Simulation summary

NiAs-type CuSn [P63/mmc]; r²SCAN; highest mode slope 5.9 cm-1/GPa; highest mode Gruneisen parameter 2.32; least Gruneisen parameter of modes from 50 cm-1 2.1; bulk modulus 90 GPa
CsCl-type ScAg; r²SCAN; highest mode slope 3.9 cm-1/GPa; highest mode Gruneisen parameter 2.10; least Gruneisen parameter of modes from 50 cm-1 2.1; bulk modulus 89 GPa
YCuZnAs2 [P3m1]; r²SCAN; highest mode slope 3.9 cm-1/GPa; highest mode Gruneisen parameter 1.57; least Gruneisen parameter of modes from 50 cm-1 1.2; bulk modulus 87 GPa
alpha-Cu2P2O7 [C2/c]; r²SCAN; highest mode slope 1.9 cm-1/GPa; highest mode Gruneisen parameter 0.11; bulk modulus 69 GPa
Dy4Rh7Ge6 [Im-3m]; r²SCAN; highest mode slope 2.7 cm-1/GPa; highest mode Gruneisen parameter 1.55; least Gruneisen parameter of modes from 50 cm-1 1.3; bulk modulus 147 GPa
Ag3AuSe2 [I4132]; r²SCAN; highest mode slope 0.0 cm-1/GPa; highest mode Gruneisen parameter 0.01; least Gruneisen parameter of modes from 50 cm-1 -0.04; bulk modulus 57 GPa
Bi2O2Te [I4/mmm]; r²SCAN; highest mode slope 6.0 cm-1/GPa; highest mode Gruneisen parameter 1.19; least Gruneisen parameter of modes from 50 cm-1 0.77; bulk modulus 78 GPa
Sr6SnO8 [Fm-3m]; r²SCAN; highest mode slope 3.6 cm-1/GPa; highest mode Gruneisen parameter 0.66; least Gruneisen parameter of modes from 50 cm-1 0.3; bulk modulus 92 GPa
Cu3Au-type Zr3In; r²SCAN; highest mode slope 3.6 cm-1/GPa; highest mode Gruneisen parameter 2.00; least Gruneisen parameter of modes from 50 cm-1 1.13; bulk modulus 100 GPa
Ta2GaC MAX phase [P63/mmc]; r²SCAN; highest mode slope 3.4 cm-1/GPa; highest mode Gruneisen parameter 1.05; least Gruneisen parameter of modes from 50 cm-1 0.9; bulk modulus 209 GPa
δ-WN [P-6m2]; r²SCAN; highest mode slope 3.7 cm-1/GPa; highest mode Gruneisen parameter 3.07; least Gruneisen parameter of modes from 50 cm-1 1.91; bulk modulus 399 GPa [experiment: bulk modulus 383 GPa]
Ca2Pt2Ge [C2/c]; r²SCAN; highest mode slope 3.3 cm-1/GPa; highest mode Gruneisen parameter 1.20; least Gruneisen parameter of modes from 50 cm-1 0.7; bulk modulus 83 GPa
Al8SbAs7 [F-43m]; r²SCAN; highest mode slope 4.6 cm-1/GPa; highest mode Gruneisen parameter 0.85; least Gruneisen parameter of modes from 50 cm-1 -1.4; bulk modulus 72 GPa
PtSnS [Pca21]; r²SCAN; highest mode slope 3.4 cm-1/GPa; highest mode Gruneisen parameter 1.30; least Gruneisen parameter of modes from 50 cm-1 0.7; bulk modulus 126 GPa
Mg(HSeO3)2 [P21/c]; r²SCAN; highest mode slope -58.4 cm-1/GPa; highest mode Gruneisen parameter -0.82; least Gruneisen parameter of modes from 50 cm-1 -0.96; bulk modulus 42 GPa
Sr2ZnO3 [Pnma]; r²SCAN; highest mode slope 5.0 cm-1/GPa; highest mode Gruneisen parameter 0.90; least Gruneisen parameter of modes from 50 cm-1 0.41; bulk modulus 96 GPa